Computed values

At the r2SCAN level, LaAuO3 [Pbcm] shows a D_calc of 8.44 g/cm³, a ΔE vs. competing phases of -58 meV per atom and an E_coh per atom of 5.24 eV/atom. At the Boltzmann equation in r2SCAN level, Cd3MnTe4 [I-42m] (temperature: 300, grain: 50) (remark: without scattering by spins) shows an average lattice thermal conductivity at room temperature from the Boltzmann transport equation with r2SCAN of 4.78 W/mK, a lowest principal lattice thermal conductivity at room temperature from the phonon Boltzmann equation with r2SCAN force constants of 4.61 W/mK, a ratio of κ_L in the most conductive direction to that in the least conductive at room temperature (Boltzmann transport, r²SCAN) of 1.05 and a direction-averaged κ_L (r2SCAN, 300 K, 50 nm grains) of 1.5 W/mK. At the r2SCAN level, Hf2InC MAX phase [P63/mmc] shows a D_calc of 11.42 g/cm³, a ΔE vs. competing phases of -36 meV per atom, an E_coh per atom of 6.50 eV/atom and a DOS at the Fermi level of 0.23 per eV per atom. In the lab, Hf2InC (P63/mmc) shows a density of 11.57 g/cm³ (theoretical density from lattice parameters). According to r2SCAN, with independent particles, D019 Ti3In has an Im(ñ) of the film at 193 nm of 2.11, a refractive index n of the film at 193 nm of 1.88 and a film thickness required to reach an optical density of 3 at 193 nm of 50 nm. At the r2SCAN level, ZrWO4 [P2/c] shows a formation energy of -2.71 eV/atom. At the HSE06 with independent particles level, TlY2CuS4 [Cmcm] (wavelength: 225) shows a HSE06 absorption coefficient at 225 nm of 90.80 per μm and an electronic dielectric constant ε_∞ (HSE06, IPA) of 6.28. At the r2SCAN level, Cd2GeSiP4 [I-4] shows an aa component of the lattice thermal conductivity tensor at room temperature (BTE with r2SCAN force constants) of 13.32 W/mK, a κ_ph(300 K) parallel to b from the Peierls–Boltzmann equation at the r²SCAN level of 13.32 W/mK, a lattice thermal conductivity κ_L in the c direction at room temperature from the phonon BTE with the r2SCAN functional of 12.36 W/mK, a phonon mean free path at 50% cumulative lattice thermal conductivity at room temperature (BTE, r2SCAN) of 501.6 nm, an average LTC at room temperature excluding isotope scattering, from r2SCAN Boltzmann transport calculations of 13.31 W/mK and a fractional four-phonon contribution to the inverse lifetime of heat-carrying phonons at room temperature from Boltzmann transport theory at the r2SCAN level of 9.6 %. At the r2SCAN level, CaZnSi2O6 clinopyroxene shows a high-frequency dielectric constant of 3.06, a lowest optical phonon frequency at Γ of 107 cm⁻¹, a maximum zone-center phonon frequency with LO-TO splitting of 1124 cm⁻¹, a frequency of the softest polar mode of 120 cm⁻¹ and a zero-frequency birefringence of 0.425. At the r2SCANh level, Bi12HfO20 [I23] shows a high-frequency dielectric constant of 5.37, a lowest optical phonon frequency at Γ of 40 cm⁻¹ and a maximum zone-center phonon frequency with LO-TO splitting of 705 cm⁻¹. At the r2SCAN level, the (0001) surface of BaSr2Au2 [R-3] shows a surface energy of 0.49 J/m2. At the r2SCAN level, Li2In2SiS6 [Cc] shows a net spin moment of 0.00 μ_B/atom. At the r2SCANh level, Be2Si2AsP3 [C2] shows a computed E_gap of 1.75 eV. At the r2SCAN level, the (210) surface of RhPdSn [Pnma] shows a WF of 4.64 eV. At the r2SCAN+rVV10 level, the (310) surface of C8N2F4 [C2] shows a surface energy of 0.13 J/m2. According to r2SCAN+rVV10, orthorhombic LaTiO3 [Pnma] has a computed E_gap of 0.00 eV. As measured, it has a band gap of 0.2 eV (300 K, optical conductivity). According to r2SCAN, Na2MgCrF7 weberite has a K_0 of 66 GPa. At the rev-vdW-DF2 level, Mo3N2 [C2/m] shows a net spin moment of 0.00 μ_B/atom. At the a fit to the RPA's screening (on r2SCAN's bands) level, CsKSe3 [Cmc21] shows a screening parameter μ of 1.14 Å⁻¹. According to r2SCAN+rVV10, Y3Al2Sn2 [Immm] has a formation energy of -0.70 eV/atom. According to r2SCAN, MgPtF6 [R-3] has a D_calc of 5.65 g/cm³, a ΔE vs. competing phases of -85 meV per atom and an E_coh per atom of 4.01 eV/atom. At the r2SCAN with independent particles and HSE06's gap level, Na2ThF6 [P321] (gap: HSE06, wavelength: 150, thickness: 500) shows a polarization anisotropy of the absorption onset of 0.02 eV, a linear absorption coefficient at a wavelength of 150 nm of 0.00 per μm, a photovoltaic efficiency limit for an absorber thickness of 500 nm of 0.0 %, a high-frequency dielectric constant ε_∞ in the independent-particle approximation of 2.23 and an Abbe's number of 94.4. According to r2SCAN, defect chalcopyrite CdAl2Te4 has a net spin moment of 0.00 μ_B/atom. According to r2SCAN, for the best-conducting or the mean polarisation, Ti5Sn3O [P63/mcm] (remark: above a zero of ε1 at 0.84 eV that is too damped to count) has a lowest plasmon energy for the most conductive or the average polarisation of 16.06 eV. At the r2SCAN+U level, SrFe(PO4)F2 [P21/c] shows a D_calc of 4.19 g/cm³ and a ΔE vs. competing phases of -15 meV per atom.